Computed values

## CoRhGe₂ (C2/m, No. 12)
r2SCAN meta-GGA results
mean atomic volume: 14.3 Å³/atom

## GeSi₂N₄ (P2₁/m, No. 11)
r2SCAN meta-GGA results
mean atomic volume: 11.0 Å³/atom

## Ba8Pd8O23 (P-1), no spin
r2SCAN meta-GGA results
mean atomic volume: 15.4 Å³/atom

## RbScTe2 (R-3m)
r²SCAN+rVV10 results
mean atomic volume: 33.7 Å³/atom

## ZrOs₂Si₂ (Pbca, No. 61)
r2SCAN meta-GGA results
mean atomic volume: 15.1 Å³/atom

## Sr2Ag5Sn3 (Ibam)
r2SCAN meta-GGA results
mean atomic volume: 24.9 Å³/atom

## Na2Li9Ti19WB48 (R3m)
r2SCAN meta-GGA results
mean atomic volume: 10.1 Å³/atom

## CuZn₄S₄Cl (P2₁3, No. 198)
r2SCAN meta-GGA results
mean atomic volume: 19.8 Å³/atom

## fluorite-type magnesium fluoride (Fm-3m, No. 225)
r2SCAN meta-GGA results
mean atomic volume: 9.8 Å³/atom
measured: MgF2 (P42/mnm): volume = 10.88 Å³/atom (diffraction)

## Ba₈Bi₃AsSe₂ (C2, No. 5)
r2SCAN meta-GGA results
mean atomic volume: 39.8 Å³/atom

## LaCo2Al2 (I4/mmm)
r2SCAN meta-GGA results
mean atomic volume: 17.0 Å³/atom

## Bi₂ZnV₂O₉ (Cmc2₁, No. 36)
r²SCAN+rVV10 results
mean atomic volume: 12.6 Å³/atom